When β-Fe2O5P (space group I4_1/amd) (+0.8% strain applied along the [001] axis) is calculated with r2SCAN meta-GGA, the atomic volume is 11.2 Å³/atom. When unstrained Fe2O5P (I41/amd) is measured, the volume is 11.08 Å³/atom (293 K, diffraction).

We ran AM05 on ordered CdSe0.5Te0.5 (space group P3m1) (-3% strain applied along the [1-100] axis) and found that its atomic volume is 31.3 Å³/atom.

We ran r2SCAN meta-GGA on Nb4VC2N3 (space group P-6m2) (-2.25% uniaxial strain along [11-20]) and found that its atomic volume is 10.7 Å³/atom.

When Co2GaRe (space group Fm-3m) is calculated with MACE-MPA-0 (machine-learned potential), the atomic volume is 12.5 Å³/atom.

We ran GGA-PBE on Cu2Se2Tl (space group I4/mmm) (+2.4% (100) biaxial strain) and found that its atomic volume is 22.7 Å³/atom.

When Al2SbP (space group R3m) is calculated with GGA-PBEsol, the atomic volume is 24.6 Å³/atom.

We ran GGA-PBE on AlAs6Ga5 (space group C222) (+2% (001) biaxial strain) and found that its atomic volume is 24.4 Å³/atom.

We ran SevenNet-l3i5 (machine-learned potential) on L12 FeNi3 and found that its atomic volume is 11.1 Å³/atom. When it is measured, the volume is 11.14 Å³/atom (diffraction).

We ran GFN1-xTB (tight binding) on Sn7Si5 (space group P3m1) (at 1 GPa) and found that its atomic volume is 27.5 Å³/atom.

When ordered Sn0.75Si0.25O2 (space group Cmmm) (under 15 GPa pressure) is calculated with GGA-PBE, the atomic volume is 10.6 Å³/atom.

When HfO6Sr2Ti (space group P4/mmm) (under 4 GPa pressure) is calculated with PET-MAD-S 1.6 (machine-learned potential), the atomic volume is 12.6 Å³/atom.

We ran PET-OMAD-S (machine-learned potential) on wurtzite aluminum antimonide (space group P6_3mc) (-1.5% (0001) biaxial strain) and found that its atomic volume is 28.5 Å³/atom. In the lab, unstrained AlSb (F-43m) shows a volume of 28.86 Å³/atom (diffraction).